Task: estimate the SCAN result for xenotime YPO4 (+6.75% [100]/[001] shear strain).
Answer: calculated lowest direct band-gap energy E_dir 6.681 eV
Experiment gives unstrained YPO4 (I41/amd) an optical gap of 8.55 eV (powder, 7 K, exciton peak in VUV luminescence excitation spectrum).